DFT results

Task: estimate the MACE-MPA-0 (machine-learned potential) result for Pd4Au3Ag2In3 (Imm2).
Answer: Voigt–Reuss–Hill shear modulus 29.37 GPa, Hill-averaged Young's modulus 80.85 GPa, Hill-averaged Poisson ratio 0.376, polycrystalline longitudinal sound velocity 3.466 km s⁻¹, aggregate shear-wave velocity VS 1.544 km s⁻¹ and ΘD (elastic) 199.0 K

Task: estimate the DFT-r2SCAN result for HgIn2Te4 (I-42m).
Answer: Voigt–Reuss–Hill shear modulus 14.12 GPa, Hill-averaged Young's modulus 36.01 GPa, single-crystal elastic constant C11 39.42 GPa, single-crystal elastic constant C12 25.32 GPa, single-crystal elastic constant C13 18.83 GPa and single-crystal elastic constant C33 36.56 GPa
Experiment gives HgIn2Te4 (I-42m) a C11 of 43.1 GPa (defect stannite, single crystal, 77 K or room temperature, ultrasonic pulse superposition), a C12 of 25.4 GPa (defect stannite, single crystal, ultrasonic pulse superposition), a C13 of 21.8 GPa (defect stannite, single crystal, ultrasonic pulse superposition) and a C33 of 44.7 GPa (defect stannite, single crystal, ultrasonic pulse superposition).

Task: estimate the DFT-PBEsol result for In2SeS (Pmn21).
Answer: Voigt–Reuss–Hill shear modulus 19.86 GPa, Hill-averaged Young's modulus 49.54 GPa, Hill-averaged Poisson ratio 0.247, polycrystalline longitudinal sound velocity 3.193 km s⁻¹ and aggregate shear-wave velocity VS 1.850 km s⁻¹

Task: estimate the rigid-ion Morse (force field) result for BaSrZr2O6 (I-42m).
Answer: Voigt–Reuss–Hill shear modulus 97.78 GPa, Hill-averaged Young's modulus 243.2 GPa, single-crystal elastic constant C11 252.8 GPa, single-crystal elastic constant C12 99.69 GPa, single-crystal elastic constant C13 87.90 GPa and single-crystal elastic constant C33 387.3 GPa

Task: estimate the PET-MAD-S 1.6 (machine-learned potential) result for Sn2GeSeTe2 (Cm).
Answer: Voigt–Reuss–Hill shear modulus 17.46 GPa and Hill-averaged Young's modulus 42.97 GPa

Q: What does PET-OMat-S (machine-learned potential) give for Na2In3Pb3 (Pmmm)?
A: The Voigt–Reuss–Hill shear modulus is 11.20 GPa and the Hill-averaged Young's modulus is 29.92 GPa.

Task: estimate the MACE-MPA-0 (machine-learned potential) result for CoCuSn2 (P-3m1).
Answer: Voigt–Reuss–Hill shear modulus 36.35 GPa, Hill-averaged Young's modulus 96.67 GPa, single-crystal elastic constant C11 137.7 GPa, single-crystal elastic constant C12 81.94 GPa, single-crystal elastic constant C13 63.96 GPa and single-crystal elastic constant C33 156.1 GPa

Q: What does DFT-PBEsol give for SrPb2F6 (P-3m1)?
A: The Voigt–Reuss–Hill shear modulus is 26.85 GPa, the Hill-averaged Young's modulus is 71.96 GPa, the single-crystal elastic constant C11 is 109.3 GPa, the single-crystal elastic constant C12 is 56.34 GPa, the single-crystal elastic constant C13 is 58.61 GPa and the single-crystal elastic constant C33 is 108.4 GPa.

Task: estimate the PET-MAD-S 1.6 (machine-learned potential) result for InTe (Fm-3m).
Answer: Voigt–Reuss–Hill shear modulus 14.83 GPa, Hill-averaged Young's modulus 39.64 GPa, single-crystal elastic constant C11 72.26 GPa, single-crystal elastic constant C12 24.43 GPa, single-crystal elastic constant C44 10.66 GPa and Hill-averaged Poisson ratio 0.336

Q: What does DFT-PBEsol give for Ba2Bi2O2Se3 (C2/m)?
A: The Voigt–Reuss–Hill shear modulus is 23.20 GPa, the Hill-averaged Young's modulus is 58.73 GPa, the Hill-averaged Poisson ratio is 0.266, the polycrystalline longitudinal sound velocity is 3.274 km s⁻¹ and the aggregate shear-wave velocity VS is 1.848 km s⁻¹.

Task: estimate the PET-OMAD-S (machine-learned potential) result for Cu4Bi3SbS8 (Pm).
Answer: Voigt–Reuss–Hill shear modulus 24.02 GPa, Hill-averaged Young's modulus 63.35 GPa, maximum phonon frequency at Γ (simulation cell) 327.8 cm^-1, formation energy referenced to the Pnma phases of CuBiS2 and CuSbS2 1.256 meV per atom, Hill-averaged Poisson ratio 0.319 and polycrystalline longitudinal sound velocity 3.795 km s⁻¹

Task: estimate the MACE-MPA-0 (machine-learned potential) result for ScBSO2 (Cc).
Answer: Voigt–Reuss–Hill shear modulus 44.78 GPa, Hill-averaged Young's modulus 119.0 GPa, maximum phonon frequency at Γ (simulation cell) 1213 cm^-1, Hill-averaged Poisson ratio 0.329, polycrystalline longitudinal sound velocity 7.485 km s⁻¹ and aggregate shear-wave velocity VS 3.776 km s⁻¹

Q: What does MACE-MPA-0 (machine-learned potential) give for Na8TeSeO10 (P1)?
A: The Voigt–Reuss–Hill shear modulus is 34.57 GPa, the Hill-averaged Young's modulus is 84.82 GPa, the maximum phonon frequency at Γ (simulation cell) is 638.0 cm^-1, the Hill-averaged Poisson ratio is 0.227, the polycrystalline longitudinal sound velocity is 5.207 km s⁻¹ and the aggregate shear-wave velocity VS is 3.095 km s⁻¹.

Q: What does GFN1-xTB (tight binding) give for Ga3Al2P3As2 (Cm)?
A: The Voigt–Reuss–Hill shear modulus is 34.84 GPa, the Hill-averaged Young's modulus is 88.50 GPa, the Hill-averaged Poisson ratio is 0.270 and the theoretical Vickers hardness (Hv, empirical model) is 5.261 GPa.

Q: What does DFT-PBE give for FePtGeSi (P21) (remark: doubtful)?
A: The Voigt–Reuss–Hill shear modulus is 41.89 GPa, the Hill-averaged Young's modulus is 110.1 GPa, the Hill-averaged Poisson ratio is 0.314, the polycrystalline longitudinal sound velocity is 3.873 km s⁻¹, the aggregate shear-wave velocity VS is 2.016 km s⁻¹ and the ΘD (elastic) is 277.6 K.

Task: estimate the PBE+D3(BJ) result for GeSSe (P3m1).
Answer: Voigt–Reuss–Hill shear modulus 23.95 GPa, Hill-averaged Young's modulus 60.04 GPa, single-crystal elastic constant C11 134.4 GPa, single-crystal elastic constant C12 42.69 GPa, single-crystal elastic constant C13 15.42 GPa and single-crystal elastic constant C33 35.25 GPa

Task: estimate the PET-MAD-S 1.6 (machine-learned potential) result for Ba2SrCdGe4Si (Cm).
Answer: Voigt–Reuss–Hill shear modulus 24.78 GPa, Hill-averaged Young's modulus 62.45 GPa, maximum phonon frequency at Γ (simulation cell) 276.1 cm^-1 and formation energy referenced to the Cm phases of Sr3CdGe4Si and Ba3CdGe4Si 4.480 meV per atom

Q: What does PET-OMat-S (machine-learned potential) give for Sn3GeSi8 (P1)?
A: The Voigt–Reuss–Hill shear modulus is 43.39 GPa, the Hill-averaged Young's modulus is 107.1 GPa, the maximum phonon frequency at Γ (simulation cell) is 489.3 cm^-1, the formation energy referenced to the C2/m phases of GeSi2 and SnSi2 is 7.066 meV per atom, the Hill-averaged Poisson ratio is 0.234 and the theoretical Vickers hardness (Hv, empirical model) is 6.552 GPa.

Task: estimate the r2SCAN+D3(BJ)-ATM result for ZrTaC2 (P4/mmm).
Answer: Voigt–Reuss–Hill shear modulus 210.4 GPa, Hill-averaged Young's modulus 507.4 GPa, Hill-averaged Poisson ratio 0.206, polycrystalline longitudinal sound velocity 7.414 km s⁻¹, aggregate shear-wave velocity VS 4.513 km s⁻¹ and ΘD (elastic) 650.1 K

Task: estimate the PBE+D3(BJ) result for perovskite BaSnO3.
Answer: Voigt–Reuss–Hill shear modulus 92.05 GPa, single-crystal elastic constant C44 95.39 GPa, aggregate shear-wave velocity VS 3.666 km s⁻¹ and ΘD (elastic) 491.2 K
Measurements on it find a shear modulus of 99.9 GPa (ceramic, 298 K, 95% dense), a transverse speed of sound of 3814 m/s, or 3.814 km/s (ceramic, 95% dense, ultrasonic pulse-echo) and a Debye temperature of 497 K (cubic, single crystal, calorimetric).

Task: estimate the DFT-PBE result for In3GaSb4 (P-43m) (remark: doubtful: the k-mesh, or the interpolation on it, may be too coarse).
Answer: Voigt–Reuss–Hill shear modulus 14.84 GPa, Hill-averaged Young's modulus 39.42 GPa, Hill-averaged Poisson ratio 0.329, theoretical Vickers hardness (Hv, empirical model) 2.240 GPa, polycrystalline longitudinal sound velocity 3.291 km s⁻¹ and aggregate shear-wave velocity VS 1.662 km s⁻¹

Task: estimate the PET-MAD-S 1.6 (machine-learned potential) result for TiNbCN (I-4m2).
Answer: Voigt–Reuss–Hill shear modulus 155.9 GPa, Hill-averaged Young's modulus 387.9 GPa, maximum phonon frequency at Γ (simulation cell) 667.6 cm^-1, formation energy referenced to the P4/mmm phases of TiNbN2 and TiNbC2 -29.80 meV per atom, Hill-averaged Poisson ratio 0.244 and polycrystalline longitudinal sound velocity 8.378 km s⁻¹
In the lab, TiNbCN (alloy, Fm-3m) shows a Young's modulus of 460 GPa (sound velocity) and a Poisson's ratio of 0.22 (sound velocity).

Task: estimate the DFT-PBE result for MoO3 (P6/mmm).
Answer: Voigt–Reuss–Hill shear modulus 101.8 GPa, Hill-averaged Young's modulus 252.3 GPa, single-crystal elastic constant C11 338.6 GPa, single-crystal elastic constant C12 78.58 GPa, single-crystal elastic constant C13 32.89 GPa and single-crystal elastic constant C33 494.5 GPa

Task: estimate the PET-MAD-S 1.6 (machine-learned potential) result for SnSi2CGe2 (Imm2).
Answer: Voigt–Reuss–Hill shear modulus 61.09 GPa, Hill-averaged Young's modulus 150.1 GPa, Hill-averaged Poisson ratio 0.229, theoretical Vickers hardness (Hv, empirical model) 9.225 GPa, polycrystalline longitudinal sound velocity 5.992 km s⁻¹ and aggregate shear-wave velocity VS 3.555 km s⁻¹